Simulation summary

| compound | space group | system | experimental value | theory | remark | volume [Å^3/atom] |
|---|---|---|---|---|---|---|
| VRuFe2 | P4/mmm | - | - | LDA | doubtful | 11.3 |
| intermetallic Lu3PtAu2 | P4/mmm, tetragonal | - | - | LDA | - | 19.8 |
| Ge6SSeTe4 | Cm, monoclinic | - | - | PBEsol | - | 27.7 |
| MoCl6 (molybdenum chloride) | P-31m, trigonal | - | - | r2SCAN+D3(BJ) | - | 24.6 |
| Nb2SeS | Pmm2, orthorhombic | Pmm2-type order, 50% pairs of dissimilar atoms | - | SevenNet-l3i5 (machine-learned potential) | - | 17.4 |
| Sn4SSeTe2 | Cmmm, orthorhombic | - | - | r2SCAN | - | 29.4 |
| CdHgZn4S6 | P3m1 | - | - | r2SCAN | - | 21.5 |
| GeAsSe | Pnna, orthorhombic | - | volume 24.94 Å³/atom (diffraction) | r2SCAN+D3(BJ) | - | 25.6 |
| GaB5N4P2 | P-6m2, hexagonal | - | - | r2SCAN+rVV10 | - | 12.4 |
| CdZnGe2As4 | I-4, tetragonal | -0.8% uniaxial deformation along [001] | - | optPBE-vdW | - | 25.3 |
| intermetallic SrPdAl3 | I4mm, tetragonal | - | - | PET-OMat-S (machine-learned potential) | - | 21.2 |
| intermetallic Al5CoPd3Pt | Pmm2, orthorhombic | - | - | MACE-MPA-0 (machine-learned potential) | - | 13.8 |
| Ti7Ni6 | R-3m | - | - | HSE06 | - | 13.5 |
| intermetallic TiRuAl2 | F-43m, cubic | under biaxial strain of +0.75% in the (111) plane | - | MACE-MPA-0 (machine-learned potential) | - | 14.9 |
| V6W | R-3 | - | - | PET-OMAD-S (machine-learned potential) | - | 13.4 |
| Zr3Au2In | P4/mmm | +1% uniaxial strain along [001] | - | r2SCAN-L | - | 20.6 |
| 1T-NbSe2 | - | - | NbSe2 (P-6m2): volume 22.24 Å³/atom (diffraction) | rVV10 | - | 22.6 |
| intermetallic MoPtCo6 | P4/mmm, tetragonal | - | - | PBEsol | - | 11.4 |
| C6H10Se6 | C2, monoclinic | P = 6 GPa | - | rVV10 | - | 11.5 |
| CaN6 | P21/m | - | - | PET-OMat-S (machine-learned potential) | - | 13.8 |
| intermetallic Ta4Ni3 | P6/mmm, hexagonal | - | - | BEEF-vdW | - | 15.0 |
| C7H10Se5 | P1 | - | - | LDA | - | 11.6 |
| Mn2Fe4PdNi5 | Pmm2 | - | - | PBEsol | - | 11.2 |
| ScTaS4 (scandium tantalum sulfide) | P2/m, monoclinic | - | - | r2SCAN+D3(BJ) | - | 21.1 |